LDA gives AuSbSn [R-3m] (at the lattice parameters of CuSbSn) a DOS within ~0.2 eV of EF of 0.254 states/eV per atom.

r2SCAN gives Pb₂Mg₆Se₄Te₃S [Fmm2] a volume per atom of 31.2 A^3/atom.

r2SCAN gives Hf₄TeS [P-6m2] (P-6m2 ordered phase, 0% dissimilar pairs) a DOS within ~0.4 eV of EF of 0.385 states/eV per atom.

PET-OMat-S (machine-learned potential) predicts that Cs₂TeCl₄I₂ [I4/m] has a lowest Γ-point phonon frequency excluding acoustic modes (imaginary reported as negative) of 23.17 cm-1.

r²SCAN+D3(BJ) predicts that C₆H₈N₁₀O₁₀ [P-1] (+1% (001) biaxial strain) (remark: doubtful) has a directionally averaged hole effective mass (harmonic mean) of 2.739 m_e.

MACE-MPA-0+D3(BJ) (machine-learned potential) predicts that MgHgMn2Te4 [R3m] (remark: not the ground state) has a GH of 11.54 GPa, an E_Hill of 31.53 GPa, a single-crystal elastic constant C11 of 60.35 GPa, a single-crystal elastic constant C12 of 32.86 GPa, a single-crystal elastic constant C13 of 26.36 GPa and a single-crystal elastic constant C33 of 62.50 GPa.

r2SCAN predicts that TaTi₅ [P6/mmm] has a DOS within ~0.2 eV of EF of 1.030 states/eV per atom.

HSE06+D3(BJ) predicts that C₃H₆N₈ [P-1] (+2% biaxial strain parallel to (001), zero out-of-plane strain) has a calculated VBM–CBM gap of 5.36 eV.

CHGNet 0.3.0 (machine-learned potential) gives Nb₂Mo₅W₅ [P2/c] (+1% (001) biaxial strain) a strain energy per atom of 2.054 meV per atom and a half-trace of the in-plane stress tensor (compression negative) of 1.990 GPa.

HSE06 predicts that SrPbTeO6 [P312] (remark: doubtful) has a directionally averaged hole effective mass (harmonic mean) of 5.393 m_e.

PBEsol gives Ca₂PdIrIn [Pmmn] (Pmmn ordered phase, 100% dissimilar pairs) a volume per atom of 21.8 A^3/atom.

TM gives NbMoSiC₃ [P3m1] (P3m1 ordered phase, 21% dissimilar pairs) (remark: doubtful: it includes the strain energy of another functional's geometry) an energy relative to the P3m1 ordering with 14% unlike pairs of 3.093 meV per atom.

HSE06+D3 predicts that C₁₈H₄F₄N₄S₄ [P-1] (pressure: 3 GPa) has a volume per atom of 10.7 A^3/atom. Experiment gives C18H4F4N4S4 (P-1) at ambient pressure a volume of 12.15 Å³/atom (93 K, diffraction).

WC gives Pb₂CdSn₂S₅ [R-3m] (-0.5% (0001) biaxial strain) a calculated VBM–CBM gap of 0.19 eV.

PET-OMat-S (machine-learned potential) gives Ca₂CoO₃ [C2/m] (remark: not the ground state) a Debye temperature from elastic constants of 539.8 K.

mBEEF gives rutile IrO₂ (sheared by +2.25% between the [100] and [001] axes) a calculated VBM–CBM gap of 0.00 eV. Experiment gives unstrained IrO2 (rutile, P42/mnm) a band gap of 0 eV (metallic, no gap).